Calculated properties

SevenNet-l3i5 (machine-learned potential) gives AuZnCa2N in No. 123 a c44 of 30.80 GPa, a ν (Hill average) of 0.279, a longitudinal sound velocity v_l (polycrystalline) of 4.097 km/s, a v_t (polycrystal) of 2.267 km/s and a Debye temperature from elastic constants of 280.4 K.
PET-OMAD-S (machine-learned potential) predicts that ZnTe in No. 181 has an E_form of -0.3 eV atom⁻¹. Experimentally, ZnTe (F-43m) has a formation enthalpy of -119 kJ/mol (at 298 K).
r²SCAN gives 8H-SiC (-1.5% axial strain in the [1-100] direction) a mean strain normal to the load axis of 0.217 %.
PBEsol+DMFT predicts that Ir2MnTa in No. 123 has a largest long-lived d-shell local moment in the paramagnetic state of 1.992 μB and a max. d-shell μ_inst of 2.668 μB.
r²SCAN predicts that SnGeSiN4 in No. 74 has a frequency of the lowest Γ-point optical mode (negative values denote imaginary frequencies) of 102.3 1/cm, an average lattice thermal conductivity at 300 K of 23.64 W/m·K and an isotopically pure lattice thermal conductivity κ_pure at 300 K, averaged over x, y and z of 24.64 W/m·K.
r²SCAN gives BaSrCrTaO6 in F-43m (remark: not the ground state) an electron band mass of 0.59 m_e.
vdW-DF-cx gives NiPtIr2 in No. 119 (ε_biax = +0.75% in the (001) plane) a near-Fermi-level density of states (DOS, window half-width ≈ 0.2 eV) of 1.194 states/eV per atom, a mean magnitude of the group velocity on the Fermi surface of 3.360 10⁵ m/s, a strain energy per atom of 2.471 meV/atom and an average of the two in-plane principal stresses (tension taken as positive) of 3.217 GPa.
mBEEF gives MoMgTeO6 in No. 149 a volume of 12 Å³ per atom. In experiments on MoMgTeO6 (P21212), the volume is 13.12 Å³/atom (296 K, diffraction).
HSE06 gives ordered GaP0.2As0.8 in No. 160 a volume of 22 Å³ per atom.
PBEsol predicts that In2Ga3N4Sb in No. 8 has an E_form of -0.1 eV atom⁻¹.
r²SCAN predicts that CaMg2NP in P4/mmm has an electron band mass of 0.10 m_e.
vdW-DF2 predicts that Ba2ZnSbO6 in Fm-3m has a volume of 15 Å³ per atom.
HSE06 predicts that Rb2ZrF4Cl2 in C2/m has an E_form of -3.1 eV atom⁻¹.
HSE06 predicts that Ta2Ge in No. 139 (cell parameters taken from Ta2Sn) has a near-Fermi-level density of states (DOS, window half-width ≈ 0.2 eV) of 0.315 states/eV per atom and a mean magnitude of the group velocity on the Fermi surface of 7.068 10⁵ m/s.
GAM predicts that GaCdPSe in No. 160 has an electron band mass of 0.07 m_e.
r2SCAN+rVV10 predicts that Nb2PbO6 in No. 12 (ε_biax = -3% in the (001) plane) has a strain energy per atom of 15.83 meV/atom and an average of the two in-plane principal stresses (tension taken as positive) of -5.707 GPa.